DFT results

crystal; symmetry; case; theory; remark; result; measured
wurtzite BP; -; -; DFT (LDA); -; volume 11.3 Å³ per atom; BP (F-43m): volume = 11.77 Å³/atom (diffraction)
LiNaAlGaS4; I-4; -; PBE0; -; "C44 29.51 GPa; frequency of the highest optical mode at Γ in the computed cell 446.1 cm-1; enthalpy of mixing ΔH_mix from the I-4 end members LiNaAl2S4 and LiNaGa2S4 1.625 meV per atom; Hill-averaged Poisson ratio 0.321; longitudinal wave speed c_L in a polycrystal 5.278 km/s; v_t (polycrystal) 2.710 km/s"; -
Ti2Pt2SnSi; R3m; -; PET-OMat-S (machine-learned potential); -; "C44 59.24 GPa; Hill-averaged Poisson ratio 0.313; longitudinal wave speed c_L in a polycrystal 4.950 km/s; v_t (polycrystal) 2.582 km/s; θ_D from the mean sound velocity 324.5 K"; -
TaW2B6; R-3m; under uniaxial strain of -1.5% in the [11-20] direction; WC; -; calculated energy gap 0.00 eV; -
Pt3Se4Te2; P-3m1; -; vdW-DF2; -; N(E) within ~0.2 eV of E_F 0.301 states/eV per atom; -
Ag2Au2Sn; Cm; -; hybrid DFT (HSE06); -; volume 18.7 Å³ per atom; -
orthorhombic PdSi; -; (001) biaxial strain, ε_∥ = -3%, ε_⊥ = 0; r2SCAN+SOC; -; calculated energy gap 0.00 eV; unstrained PdSi (B31, Pnma): band gap = 0 eV (a metal, no gap)
In2Al2NAs3; P-4m2; -; DFT (r2SCAN); -; min. optical phonon freq. at Γ (imag. as negative) 61.70 cm-1; -
BaCaBeSb2; Cmc21; +0.8% (100) biaxial strain; DFT (r2SCAN); without LO-TO splitting; highest-frequency Γ mode without LO–TO splitting 354 cm-1; -
MgPt5P; P4/mmm; -; OFR2; -; formation energy per atom -0.59 eV atom⁻¹; -
Cs2ZrBr5I; I4mm; -; DFT (PBEsol); -; θ_D from the mean sound velocity 115.0 K; -
Ba2CdTeO6; R-3; -; r2SCAN+D3(BJ)-ATM; without LO-TO splitting; highest-frequency Γ mode without LO–TO splitting 734 cm-1; Ba2CdTeO6 (Fm-3m): highest zone-centre phonon = 745 cm⁻¹ (powder, Raman)